Simulation summary

## tetragonal Ti₃Pd₅ (110) [P4/mmm, No. 123], 9.3 Å film
DFT-PBE results
work function: 4.4 eV

## alpha-PbO2-type SnO2 [Pbcn], (001) surface, 7.9 Å film
LAK results
calculated electronic band gap: 1.2 eV
lab value: SnO2 (Pbcn): band gap = 3.74 eV (film, optical transmission)

## monoclinic Ir₄Pt₂CoNiSi₈ [Cm, No. 8]
SevenNet-l3i5 (machine-learned potential) results
highest Γ-point phonon frequency of the simulation cell: 398.4 cm^-1
alloy formation enthalpy from the Pm parent compounds Ir₂PtNiSi₄ and Ir₂PtCoSi₄: -2.478 meV/atom

## cubic MnFeNi₆ [Fm3̄m, No. 225], Ti substitutional on Mn, 1 in 4
DFT-PBEsol results
electronic DOS in a window of about ±0.4 eV centered on the Fermi energy: 0.868 states/eV per atom
DOS spin polarization near EF: -23.77 %
total magnetic moment per cell: 32.47 Bohr magnetons
largest local magnetic moment (spin contribution): 3.150 Bohr magnetons

## theta-Al2Cu [I4/mcm], (100) surface, 15.2 Å film
DFT (LDA) results
remark: doubtful: it includes the strain energy of another functional's geometry
E_surf: 1.5 J/m^2

## cotunnite-type calcium fluoride (010), 5.3 Å film
SevenNet-l3i5 (machine-learned potential) results
E_surf: 0.5 J/m^2
lab value: CaF2 (Fm-3m): surface energy = 0.45 J/m² (298 K)

## tetragonal Al₂AsP [P4̄m2, No. 115], neutral Al-on-As antisite, 32-atom cell
DFT-PBEsol results
average displacement of first-nearest-neighbor atoms away from the defect site: 0.094 Å
displacement d_max of the most displaced host atom: 0.178 Å

## monoclinic Cd₂Hg₂MgZnTe₆ [C2, No. 5]
DFT-PBEsol results
remark: doubtful: it relaxed to a cell whose proportions differ from the given one's by over 8%
E_form: -0.4 eV atom⁻¹

## Mg3Cd4 [C2/m]
PET-OMat-S (machine-learned potential) results
E_form: -0.1 eV atom⁻¹

## orthorhombic Al₅P₃As₂ (100) [Imm2, No. 44], 5.9 Å film
HSE06@PBE results
calculated smallest valence-to-conduction band gap at the same k-point: 1.178 eV

## triclinic Zn₆As₂PBr₃ [P1, No. 1]
DFT-PBEsol results
electron band mass: 0.43 m_e

## rhombohedral InGaAl₂P₄ [R3m, No. 160], neutral P-on-Ga antisite, 32-atom cell, from the pure elements
DFT-PBEsol results
remark: doubtful
ΔEf: 2.3 eV